Simulation summary

B3LYP run on NaZn2Ta3O10 (space group P4/mmm) finished: calculated min. direct gap = 2.377 eV
PBE run on Li2TaNbO6 (space group R3) finished: E_f = -2.6 eV per atom
r²SCAN run on HfZrTiN3 (space group Imm2), uniaxially strained by -1.6% along [100] finished: mean atomic volume = 11 Å³ per atom
LDA run on PdTe2 (space group Pa-3) finished: mean atomic volume = 23 Å³ per atom [lab value: PdTe2 (P-3m1): volume = 23.90 Å³/atom (113 K, diffraction)]
LDA run on LaLuTa2O8 (space group C2), (100) biaxial strain, ε = -1.2% finished: electron band mass = 1.38 m_0
r2SCAN+rVV10 run on Zr2Se3S (space group Cm) finished: mean atomic volume = 25 Å³ per atom
LDA run on FeCo2Ni (space group P4/mmm) finished: magnetic moment = 1.5 μB/atom
PBE run on NbO2 (space group Pbca), (001) biaxial strain, ε = -2% finished: maximum first-shell O–neighbour separation r_max = 2.193 Å, strain along the (001) plane normal = 1.802 %
r2SCAN+rVV10 run on hexagonal GaTe (space group P63/mmc) finished: calculated bandgap energy = 0.5 eV [lab value: GaTe (P63/mmc): smallest direct gap = 1.45 eV (film, optical transmission)]
r2SCAN+D4 run on GaAlO3 (space group R-3) (remark: without LO-TO splitting) finished: highest-frequency Γ mode without LO–TO splitting = 738 cm⁻¹
PBEsol run on CuCNSe (space group R3m) finished: bulk modulus K = 48 GPa
PBEsol run on SnZrO3 (space group P4mm) finished: electron band mass = 0.33 m_0